Simulation summary

Q: What does PBEsol give for Y2Co6Al3B (P-6m2)?
A: The volume is 13 Å³ per atom.

Q: What does PBEsol give for GdScSi (I4/mmm) (+4.5% biaxial strain in the (001) plane)?
A: The volume is 24 Å³ per atom.

Task: estimate the PET-MAD-S 1.6 (machine-learned potential) result for LiTlTe₂ (I-42d).
Answer: volume 34 Å³ per atom

Q: What does r2SCAN give for In5GaN3Sb3 (Pmm2)?
A: The volume is 23 Å³ per atom.

Task: estimate the r2SCAN result for MoRu₁₂ (Im-3).
Answer: volume 14 Å³ per atom

Q: What does SevenNet-l3i5 (machine-learned potential) give for stannite Cu₂ZnSiTe₄ (+0.8% biaxial strain in the (001) plane)?
A: The volume is 27 Å³ per atom.

Task: estimate the r2SCAN result for W6PtRh (P4/mmm) (+1% uniaxial strain along [001]).
Answer: volume 16 Å³ per atom

Q: What does r2SCAN give for MnFe₄Co₂Pd (I4/mmm)?
A: The volume is 12 Å³ per atom.

Task: estimate the PBEsol result for CdRhCl₆ (R-3).
Answer: volume 22 Å³ per atom

Q: What does vdW-DF3-opt1 give for delta-oxovanadium(V) phosphate?
A: The volume is 12 Å³ per atom.
Measurements on VPO5 (Pnma) find a volume of 11.87 Å³/atom (diffraction).

Q: What does MACE-MPA-0+D3(BJ) (machine-learned potential) give for MgZn₄O₅ (Immm) (+1% biaxial strain in the (001) plane)?
A: The volume is 10 Å³ per atom.

Task: estimate the PBEsol result for UCu₂Si₂ (P4/nmm) (+2% biaxial strain in the (100) plane).
Answer: volume 15 Å³ per atom
Experimentally, unstrained UCu2Si2 (I4/mmm) has a volume of 15.75 Å³/atom (diffraction).

Q: What does PET-OMat-S (machine-learned potential) give for Cs2CdSi (Cmcm)?
A: The volume is 42 Å³ per atom.

Task: estimate the r2SCAN result for Ti2CoAg (I4/mmm) (remark: doubtful).
Answer: volume 15 Å³ per atom

Q: What does r2SCAN give for Y4AsN2Se (P2/m)?
A: The volume is 19 Å³ per atom.

Task: estimate the r2SCAN result for Mg₂SnS₂Te (P3m1).
Answer: volume 23 Å³ per atom